Simulation summary

P substituting for O in O1-NiO2 [P-3m1] (1 in 18) was studied in PBEsol+SOC (remark: doubtful), where its cell spin magnetic moment equals 0.235 μB and its largest on-site spin moment equals 0.043 μB.

Within r2SCAN, a neutral missing sulfur atom in orthorhombic BaZnOS [Pca2_1, orthorhombic] (supercell size: 32 atoms) is found to have a calculated largest gap near EF of 1.689 eV and a calculated ε(lowest unoccupied) − ε(highest occupied) of 1.689 eV. In experiments on undoped BaZnOS (Cmcm), the band gap is 3.9 eV (powder, diffuse reflectance).

Within PBEsol, monoclinic Co4PtNi8 [C2/m, monoclinic] is found to have a bulk modulus B0 of 237 GPa.

Within r²SCAN+D3(BJ), tetragonal SrNbIr [P4/nmm, tetragonal] is found to have an E_form of -0.3 eV atom⁻¹.

Oxygen-site germanium (site 1 of 3) in orthorhombic Ta2O5 [Cmmm, orthorhombic] (site fraction 1/20) was studied in AM05, where its calculated largest gap near EF equals 1.602 eV and its calculated ε(lowest unoccupied) − ε(highest occupied) equals 0.000 eV. When undoped Ta2O5 (phase not stated) is measured, the band gap is 4.2 eV (300 K).

Within LDA, a (100)-oriented film of BiAlO3 (thickness t ≈ 8 Å (ordered-cell indices), La substitution at the outermost Bi sites) is found to have an ionization potential (IP) of 6.0 eV.

Within HSE06, orthorhombic Pt5In2 [Cccm, orthorhombic] is found to have a N(E) within ~0.4 eV of EF of 0.346 states/eV per atom.

Within r2SCAN, TiMn4Al [F-43m] is found to have an a-axis lattice constant of 6.616 Å, a density of 6.757 g cm⁻³, a ⟨dNN⟩ of 2.468 Å and an average distance between Al and its 16 nearest neighbours of 2.773 Å.

Within HSE06, the (11-20) surface plane of rhombohedral ordered GaP0.4Sb0.6 [R3m, rhombohedral] (8.3 Å thick film) is found to have a calculated electronic band gap of 1.4 eV. In the lab, GaP0.4Sb0.6 (alloy, zinc blende, F-43m) shows a band gap of 1.04 eV (film, 300 K, spectroscopic ellipsometry).

Cobalt-site arsenic in L10 CoPt (site fraction 1/16) was studied in r2SCAN, where its a-axis lattice constant equals 2.695 Å, its cell length c equals 3.726 Å, its average distance from the dopant site to its 12 nearest neighbors equals 2.722 Å and its relative change in volume per atom equals 1.394 %.

Within r2SCAN, a neutral missing titanium atom (site 2 of 2) in trigonal TiMoSiC3 [P3m1, trigonal] (vs. pure elements, 48 atoms/cell) is found to have a defect formation enthalpy ΔHf of 5.4 eV.

A (110)-oriented film of HfPdCu (thickness ~7 Å, Zn replacing the outermost Cu atoms) was studied in PBEsol, where its ⟨dNN⟩ equals 2.686 Å, its thickness between the outermost atoms equals 4.976 Å and its nearest-neighbor distance between a substituted site and the rest of the film equals 2.701 Å.

Within LDA, a neutral cadmium-on-tin antisite in orthorhombic PbCdSn2Se4 [Pmmm, orthorhombic] (vs. pure elements, 32 atoms/cell) (remark: doubtful: it includes the strain energy of another functional's geometry) is found to have a defect formation enthalpy ΔHf of 0.2 eV.

Within PBEsol, hexagonal WRuB4 [P-6m2, hexagonal] is found to have a lowest optical phonon frequency at Γ (imaginary shown as negative) of 169.3 cm⁻¹.

Within PBEsol+D3(BJ), a (110) film of LiCl (about 12 Å thick, with Ag for the outermost Li) is found to have a CBM depth below vacuum of 4.1 eV.

Within HSE06, the (010) surface of UFeSi [Pnma] (7.7 Å film) is found to have a calculated electronic band gap of 0.0 eV.